| Compound | Symmetry | Case | observed | Method | Remark | Result |
|---|---|---|---|---|---|---|
| zirconium diselenide | Pca2$_{1}$, no. 29 | at 7.5 gigapascals | ZrSe2 (P-3m1) at ambient pressure: smallest direct gap 1.61 eV | HSE06@PBE | - | theoretical minimum direct band gap 1.683 eV |
| magnesium zinc tin oxide MgZnSn$_{2}$O$_{6}$ | R3, no. 146 | under biaxial strain of +1.5% in the (0001) plane, other dimensions fixed | - | GGA-PBEsol | - | average nearest-neighbor distance 2.055 angstrom; d$_{min}$(Sn–first shell) 2.049 angstrom; longest Sn bond length in the first coordination shell 2.159 angstrom |
| gallium scandium oxide GaScO$_{3}$ | R$\bar{3}$, no. 148 | - | - | SevenNet-0 (machine-learned potential) | - | average volume per atom 11.0 Å3/atom |
| chalcopyrite silver gallium diselenide | I$\bar{4}$2d, no. 122 | - | volume 24.26 Å³/atom (diffraction) | PET-OMat-S (machine-learned potential) | - | average volume per atom 25.8 Å3/atom |
| lead aluminum titanium oxide PbAl$_{2}$TiO$_{6}$ | I$\bar{4}$2m, no. 121 | at 10 gigapascals | - | GGA-PBE | - | unit cell dimension a 5.176 angstrom; unit-cell edge length c 7.370 angstrom; crystallographic density D$_{x}$ 6.814 g/cm³; average nearest-neighbor distance 1.961 angstrom; d$_{min}$(O–first shell) 1.842 angstrom; longest O bond length in the first coordination shell 1.991 angstrom |
| barium aluminum silicide Ba$_{3}$Al$_{2}$Si$_{2}$ | Immm, no. 71 | +3% (100) biaxial strain | - | DFT-LDA | - | DOS within ~0.2 eV of E$_{F}$ 0.552 states/eV per atom; strain energy 13.10 meV atom⁻¹; average in-plane stress (σ$_{xx}$ + σ$_{yy}$)/2 (tensile > 0) 2.299 GPa |
| Heusler Fe$_{2}$MnSi | - | - | volume 10.92 Å³/atom (diffraction) | PET-OMat-S (machine-learned potential) | - | average volume per atom 10.9 Å3/atom |
| CuPt-ordered GaInSb$_{2}$ | - | +1% (11$\bar{2}$0) biaxial strain | - | GGA-PBEsol | - | DOS within ~0.2 eV of E$_{F}$ 0.029 states/eV per atom; strain energy 1.799 meV atom⁻¹; average in-plane stress (σ$_{xx}$ + σ$_{yy}$)/2 (tensile > 0) 0.908 GPa |
| cobalt nickel silicide Co$_{2}$NiSi$_{6}$ | P$\bar{3}$m1, no. 164 | -1.5% (0001) biaxial strain | - | r²SCAN | - | DOS within ~0.2 eV of E$_{F}$ 0.222 states/eV per atom |
| Sc3AlN4 | C2/m | - | - | MACE-MPA-0 (machine-learned potential) | - | average volume per atom 10.8 Å3/atom |
| indium gallium bismuth fluoride In$_{2}$Ga$_{2}$Bi$_{3}$F$_{3}$ | R3, no. 146 | - | - | GGA-PBE | doubtful: it includes the strain energy of another functional's geometry | formation enthalpy -0.90 eV per atom |
| lead gallium hydride PbGa$_{2}$H$_{2}$ | P$\bar{3}$m1, no. 164 | - | - | GGA-PBE | - | DOS within ~0.2 eV of E$_{F}$ 0.162 states/eV per atom |